According to DFT-r2SCAN, In4PAsSb2 (Pmm2) (at 1.5 GPa) has a lattice parameter a of 4.409 Å, a lattice parameter b of 4.409 Å, a lattice parameter c of 12.40 Å, a ρ_calc of 5.571 g cm⁻³, an average distance from each atom to its closest neighbor of 2.674 Å and a shortest In nearest-neighbour distance of 2.591 Å.
At the DFT-HSE06 level, Ga2AlB2N5 (R3m) shows an average volume per atom of 8.9 Å3/atom.
At the DFT-r2SCAN level, KHClI (Pm) (at 4 gigapascals) shows a softest optical mode frequency at q = 0 (negative if unstable) of 52.92 cm⁻¹, a mean clamped-ion dielectric constant of 3.264 and a zero-frequency electronic refractive index (directional average) of 1.807.
According to DFT-PBEsol, Ca4Mg2Te5S (C2/m) has a mean clamped-ion dielectric constant of 7.144 and a zero-frequency electronic refractive index (directional average) of 2.673.
At the DFT-PBEsol level, BaCdOPo (P63mc) (biaxially strained by +0.75% in the (10-10) plane) (remark: without LO-TO splitting) shows a highest optical phonon frequency at Γ of 480 cm⁻¹.
At the SevenNet-0 (machine-learned potential) level, Hf2SnC MAX phase (remark: without LO-TO splitting) shows a highest optical phonon frequency at Γ of 445 cm⁻¹.
When BeO (P63mc) is measured, the volume is 6.90 Å³/atom (diffraction). At the Tersoff (force field) level, BeO (P63/m) shows an average volume per atom of 9.4 Å3/atom.
At the DFT-r2SCAN level, TiW3 (P4/mmm) shows a ρ(300 K) of 7.3 μΩ-cm.
In experiments on unstrained Be (P63/mmc), the band gap is 0 eV (a metal, no gap). According to revTPSS, Be (P63/mmc) (+1.8% shear strain between [0001] and [11-20]) has a calculated bandgap energy of 0.00 eV.
According to revTPSS, CoPtSi (F-43m) (with the lattice vectors of IrPtSi) has a N(E) within ~0.2 eV of EF of 0.558 states/eV per atom, a ⟨vF⟩ of 5.380 10⁵ m/s and a largest atomic spin magnetic moment of 0.000 Bohr magnetons.
According to rMS-RPBEl, ScWV4 (F-43m) has a ΔEf of 0.16 eV per atom.
According to DFT-HSE06, GaZn2Ge (R3m) (remark: doubtful: it includes the strain energy of another functional's geometry) has a ΔEf of 0.20 eV per atom.